formula  space group  system  expt.  theory  result
1T-PtS2  -  -  volume 18.26 Å³/atom (diffraction)  vdW-DF-cx  atomic volume 17.5 Å³ per atom
TaNbCr2Mo2  Imm2  -  -  PET-OMat-S (machine-learned potential)  bulk modulus K 221 GPa
Ga6Al2Se5S3  P3m1  +3% biaxial strain in the (0001) plane  -  rev-vdW-DF2  atomic volume 24.7 Å³ per atom
orthorhombic perovskite ScAlO3  -  -  -  MACE-MPA-0 (machine-learned potential)  ΔHf -3.42 eV/atom